Relaxed structures from a DFT study of interstitial Co in LaAlO3 (R-3c)

They can include metastable forms and reference structures, such as a clean host or a free molecule. Learned potentials proposed many of the starting structures, and made any amorphous part.

A periodic cell (16 Al, 1 Co, 16 La and 48 O atoms, charge +5, net moment 4 μB), relaxed in DD-RSH-CAM:
81
Lattice="-5.3688 3.0997 8.7405 -5.3688 -3.0997 -8.7405 0 -6.1993 8.7405" pbc="T T T"
La -5.355 -3.133 -5.441
O -5.304 -4.61 -3.305
O -4.095 -2.193 -3.305
O -6.784 -2.344 -3.163
Al -5.396 -3.117 -2.241
La -2.162 -1.328 -1.44
La -5.405 -6.222 -1.176
O -3.932 -3.714 -1.102
La -8.104 -1.56 -1.115
O -6.629 -4.013 -1.019
O -5.315 -1.599 -0.987
Co -4.027 -2.326 -0.002
Al -5.486 0.003 0.054
O -5.29 -7.625 1.001
O -4.123 -5.296 1.049
O -2.739 -3.053 0.984
O -1.425 -0.639 1.016
O -8.143 -3.066 1.068
O -4.122 -0.938 1.099
O -6.809 -0.716 1.101
O -6.863 -5.48 1.241
O -9.492 -0.76 1.19
La -5.893 -3.325 1.437
Al -8.139 -1.498 2.217
Al -2.658 -1.536 2.239
Al -5.422 -6.281 2.253
O -3.945 -6.906 3.186
O -1.27 -2.308 3.161
O -6.627 -7.142 3.32
O -5.437 -4.713 3.328
La -2.642 -4.649 3.321
O -3.959 -2.46 3.302
O -9.363 -2.402 3.308
O -6.728 -2.294 3.307
O -8.121 -0.023 3.324
La -5.382 0.006 3.332
O -2.75 -0.043 3.303
La -8.199 -4.682 3.374
Al -5.345 -3.103 4.439
Al -0.011 -3.074 4.361
Al -2.674 1.521 4.377
O -8.017 -6.162 5.4
La -5.413 -6.203 5.416
O -2.618 -6.139 5.409
O -1.427 -3.71 5.417
La -8.041 -1.559 5.405
O -5.302 -1.53 5.414
La -2.7 -1.519 5.438
O -6.695 0.741 5.431
O -4.06 0.85 5.429
O -9.468 -3.915 5.523
O -6.78 -3.766 5.502
O -4.109 -3.946 5.551
Al -2.632 -4.571 6.484
Al -5.283 -0.055 6.52
Al -8.043 -4.656 6.583
O -1.192 -5.373 7.497
O -3.931 -0.793 7.548
O -6.617 -5.424 7.58
La -5.378 -3.061 7.626
O -6.614 -0.837 7.637
O -3.932 -5.556 7.688
O -9.274 -5.525 7.683
O -2.764 -3.227 7.737
O -8.178 -3.095 7.741
O -5.28 1.513 7.67
Al -7.937 -1.556 8.684
Al -2.755 -1.618 8.714
Al -10.668 -6.135 8.764
O -5.246 -4.656 9.738
O -4.149 -2.228 9.795
La -8.045 -4.691 9.852
La -2.65 -4.63 9.914
O -6.805 -2.328 9.898
La -5.319 0.007 9.853
Al -5.38 -3.097 10.895
O -6.643 -3.986 11.976
O -3.955 -3.837 11.956
O -5.406 -1.59 12.078
Al -8.078 -4.649 13.039
La -5.225 -3.069 14.104

A periodic cell (16 Al, 16 La and 48 O atoms), relaxed in DD-RSH-CAM:
80
Lattice="-5.3688 3.0997 8.7405 -5.3688 -3.0997 -8.7405 0 -6.1993 8.7405" pbc="T T T"
La -5.36 -3.107 -5.466
Al -2.684 -1.551 -4.369
O -5.233 -4.591 -3.361
O -4.127 -2.133 -3.268
O -6.816 -2.404 -3.207
Al -5.369 -3.101 -2.187
O -3.924 -3.801 -1.167
La -5.364 -6.207 -1.098
O -6.61 -4.07 -1.105
La -8.048 -1.558 -1.099
La -2.675 -1.559 -1.096
O -5.499 -1.614 -1.007
Al -8.052 -4.649 -0.001
Al -5.369 0 -0.001
Al -0.002 -0.003 -0.002
O -5.244 -7.684 1
O -7.924 -3.036 1.003
O -2.554 -3.037 1.005
O -4.127 -5.231 1.103
La -5.379 -3.093 1.094
O -6.81 -0.582 1.104
O -1.443 -0.581 1.103
O -6.814 -5.495 1.168
O -4.13 -0.85 1.164
O -9.499 -0.849 1.167
Al -5.368 -6.198 2.183
Al -8.051 -1.553 2.184
Al -2.684 -1.55 2.184
O -3.923 -6.902 3.202
O -6.605 -2.254 3.198
O -1.238 -2.247 3.204
O -6.614 -7.165 3.263
La -8.045 -4.653 3.274
La -2.677 -4.657 3.271
O -9.293 -2.522 3.265
O -3.926 -2.518 3.265
La -5.364 -0.009 3.273
O -5.497 -4.715 3.365
O -8.179 -0.067 3.366
O -2.821 -0.06 3.359
Al -5.369 -3.1 4.367
Al -2.685 1.55 4.37
O -7.92 -6.137 5.376
O -2.557 -6.136 5.373
O -5.243 -1.484 5.372
La -5.377 -6.194 5.467
O -9.5 -3.956 5.533
O -4.131 -3.948 5.536
O -6.814 -3.682 5.47
O -1.44 -3.685 5.475
La -8.058 -1.542 5.465
La -2.693 -1.545 5.463
O -6.817 0.703 5.54
O -4.129 0.971 5.474
Al -8.053 -4.651 6.553
Al -2.685 -4.652 6.555
Al -5.371 0.001 6.555
O -9.298 -5.619 7.633
O -3.926 -5.619 7.635
O -1.24 -5.356 7.57
O -6.607 -5.347 7.575
La -5.36 -3.106 7.645
O -6.612 -0.97 7.634
O -3.923 -0.703 7.571
O -8.19 -3.161 7.728
O -2.81 -3.167 7.738
O -5.499 1.485 7.735
Al -8.053 -1.551 8.739
La -8.062 -4.644 9.834
O -5.232 -4.59 9.751
La -2.689 -4.643 9.837
O -4.125 -2.132 9.845
La -5.375 0.007 9.837
O -6.815 -2.404 9.903
Al -5.369 -3.099 10.925
O -3.922 -3.795 11.946
O -6.608 -4.069 12.009
O -5.502 -1.613 12.102
Al -5.369 -0.002 13.108
La -5.378 -3.098 14.204
